DFT results

According to EAM (force field), AuCu4Al5 (Cm) (remark: doubtful: it relaxed to a cell whose proportions differ from the given one's by over 8%) has a volume of 15.9 Å³ per atom.
According to PBE+D3(BJ), Sb substituting for Te (site 4 of 5) in W4Se3Te5 (Pm) (20% Sb) has a lattice constant a of 6.125 Å, a lattice constant b of 3.361 Å, a mean distance from the doped site to its 3 nearest neighbours of 2.783 Å and a change in volume per atom of -1.628 %.
According to DFT-PBEsol, TiAl3O6 (R3) has a largest spin moment on one atom of 0.860 μB and an energy of mixing from Al2O3 and Ti2O3 in the R-3c structure of 101.8 meV/atom.
At the DFT-PBEsol level, a (100)-oriented surface of orthorhombic platinum monosilicide (Pnma) (film thickness 8.4 Å) shows a surface energy of 1.76 J/m².
At the DFT-r2SCAN level, the (0001) surface of Lu (P63/mmc) (21.9 Å film) (remark: doubtful: it includes the strain energy of another functional's geometry) shows a surface energy of 1.29 J/m².
At the DFT-r2SCAN level, a (100) film of Sr4As2O (about 7 Å thick (on the ordered crystal's own axes), with Ca for the outermost Sr) shows a theoretical band gap of 0.00 eV.
According to DFT (LDA), rhombohedral SnZnSSe (R3m) (remark: doubtful) has a mean electron mass of 0.13 electron masses.
At the DFT-r2SCAN level, a (010)-oriented surface of monoclinic Al$_5$InN$_6$ (C2/m) (film thickness 13.3 Å) (remark: doubtful: it includes the strain energy of another functional's geometry) shows a surface energy of 3.53 J/m².
According to PBE+D3, the point defect Ba$_{Cs}$ in hexagonal lithium caesium sulphate (P6$_3$) (site fraction 1/4) has a net spin moment of the cell of 1 μB and a largest spin moment on one atom of 0.071 μB.
At the rev-vdW-DF2 level, the point defect V$_{Mo}$ (q = 0) (site 1 of 4) in monoclinic Mo$_4$SeTe$_7$ (Pm) (24-atom simulation cell) shows a mean outward shift of the defect site's first shell of neighbours of -0.048 Å and a largest shift of a host atom of 0.429 Å.
At the DFT-PBEsol level, the point defect V$_{W}$ (q = 0) in C15 ZrW$_2$ (24-atom simulation cell) shows a density of states within about 0.4 eV of the Fermi level of 0.746 states/eV per atom.
According to DFT-PBEsol, the (001) surface of rock-salt ScC (Fm-3m) (9.3 Å film) has a surface energy of 1.50 J/m².
At the DFT-PBEsol level, a (010)-oriented surface of baddeleyite-type hafnium(IV) oxide (film thickness 5.2 Å) shows an electron affinity of 1.85 eV. Measurements on HfO2 (phase not stated) find an electron affinity of 2.7 eV.
According to DFT (LDA), Nb8C3N3 (C222) has a volume of 11.9 Å³ per atom.
According to DFT (LDA), Si3Ge2Sn (P3m1) has a density of states within about 0.4 eV of the Fermi level of 0.085 states/eV per atom.
At the rev-vdW-DF2 level, a (001)-oriented surface of orthorhombic platinum digermanide (Pnnm) (film thickness 7.3 Å) shows a work function of 4.80 eV.
According to DFT-PBE, a (100)-oriented surface of orthorhombic MgZr$_2$TiBi$_2$ (Immm) (film thickness 6.3 Å) has a mean distance to the nearest neighbour of 2.928 Å, a distance between the film's outermost nuclei of 4.940 Å and a shortest distance between two atoms of 2.802 Å.
At the PBE+D2 level, a (111)-oriented surface of body-centered cubic elemental potassium (film thickness 7.6 Å) (remark: doubtful: the k-mesh, or the interpolation on it, may be too coarse) shows a work function of 2.19 eV. Measurements on K (Im-3m) find a work function of 2.3 eV (approximate).
At the DFT-PBEsol level, Au2Ag (P-3m1) shows a volume of 16.8 Å³ per atom.
According to HSE06+D3(BJ)-ATM, a 2D slab of monoclinic W$_4$MoS$_{10}$ (Cm) (layer count 1) has an electron affinity of 3.72 eV.
At the DFT-PBEsol level, a (110)-oriented surface of NaCl-type strontium monosulfide (film thickness 16.9 Å) shows an ionization potential of 4.14 eV.
At the TPSS level, Cs2CdHgCl6 (Fm-3m) (remark: doubtful: the cell and its end members may not have kept one structure) shows an energy of mixing from CsCdCl3 and CsHgCl3 in the Pm-3m structure of 3.577 meV/atom.
According to DFT-PBE, a (0001)-oriented surface of trigonal Fe$_2$PtNi$_9$ (P$\bar{3}$m1) (film thickness 18.6 Å) has a mean distance to the nearest neighbour of 2.498 Å, a distance between the film's outermost nuclei of 16.53 Å and a shortest distance between two atoms of 2.463 Å.
According to DFT-HSE06, the point defect V$_{B}$ (q = 0) in orthorhombic AlB$_2$P$_3$ (Cmc2$_1$) (72-atom simulation cell) has a theoretical widest gap near the Fermi level of 0.907 eV, a theoretical gap between filled and empty levels of 0.000 eV and a largest spin moment on one atom of 0.212 μB.
At the DFT-PBEsol level, chalcopyrite copper indium selenide (I$\bar{4}$2d) shows a volume of 24.0 Å³ per atom. When CuInSe2 (I-42d) is measured, the volume is 24.26 Å³/atom (diffraction).
At the DFT-PBEsol level, the point defect Cu$_{Mg}$ (site 1 of 2) in tetragonal Mg$_2$SnSiN$_4$ (I$\bar{4}$) (site fraction 1/8) shows a substitution energy of 3.66 eV.
At the DFT-PBEsol level, orthorhombic HfTiSi$_4$ (Amm2) shows an energy of formation of -0.66 eV per atom.
According to r2SCAN+rVV10, trigonal Sn$_3$Si$_5$ (P3m1) has a density of states within about 0.4 eV of the Fermi level of 0.065 states/eV per atom.
According to DFT-r2SCAN, triclinic NaLi$_7$B$_4$O$_{10}$ (P1) (remark: doubtful: it includes the strain energy of another functional's geometry) has an energy of formation of -2.37 eV per atom.
At the RPBE level, tetragonal Pb$_5$S$_4$Se (I4/mmm) (remark: doubtful: it includes the strain energy of another functional's geometry) shows an energy of formation of -0.45 eV per atom.
According to DFT-PBEsol, Sn2SiGeO8 (Immm) has a density of 6.235 g/cm³, a mean distance to the nearest neighbour of 1.863 Å, a lattice constant a of 6.011 Å, a lattice constant b of 6.366 Å, a lattice constant c of 6.488 Å and a mean distance from Ge to its 6 nearest neighbours of 1.923 Å.
According to HSE06@PBE, a (11$\bar{2}$0)-oriented surface of layered hexagonal aluminium nitride (film thickness 13.2 Å) has an electron affinity of 2.21 eV. Experiment gives AlN (wurtzite, P63mc) an electron affinity of 1.9 eV (298 K).